Computed values

Y4AgBiS8 (R3m) was studied in r2SCAN+rVV10, where its calculated min. direct gap equals 2.50 eV and its bandgap calculated with spin–orbit coupling (SOC) equals 2.12 eV.
rosickyite (S) was studied in r2SCAN+rVV10, where its calculated min. direct gap equals 2.34 eV.
Within DFT-HSE06, C20H24CdCl2N4O10 (P-1) is found to have a calculated min. direct gap of 2.79 eV and a bandgap calculated with spin–orbit coupling (SOC) of 2.74 eV.
Within DFT-HSE06, AgV(SO4)2 (R-3) is found to have a calculated min. direct gap of 3.49 eV.
Within DFT-HSE06, Ag2CdGeS4 (Pna21) is found to have a calculated min. direct gap of 2.01 eV and a bandgap calculated with spin–orbit coupling (SOC) of 1.99 eV. Measurements on Ag2CdGeS4 (Pna21) find an optical gap of 2.32 eV (at an unstated temperature, by diffuse reflectance spectroscopy) and a band gap of 2.32 eV (UV/vis/NIR diffuse reflectance).
Within DFT-HSE06, C12H16N6Zn (Fddd) is found to have a calculated min. direct gap of 4.13 eV and a bandgap calculated with spin–orbit coupling (SOC) of 4.12 eV.
Within DFT-r2SCAN, Ca2MgWO6 (C2/m) is found to have a calculated min. direct gap of 3.64 eV and a bandgap calculated with spin–orbit coupling (SOC) of 3.58 eV.
Within DFT-HSE06, RaGeF6 (R-3) is found to have a calculated min. direct gap of 8.52 eV, a bandgap calculated with spin–orbit coupling (SOC) of 8.53 eV and a calculated minimum vertical band gap in the presence of SOC of 8.53 eV.